DFT results

kesterite Cu₂ZnGeS₄ by optB86b-vdW => a 5.324 Å, lattice parameter c 10.566 Å [expt.: a = 5.342, c = 10.51 Å (X-ray diffraction)]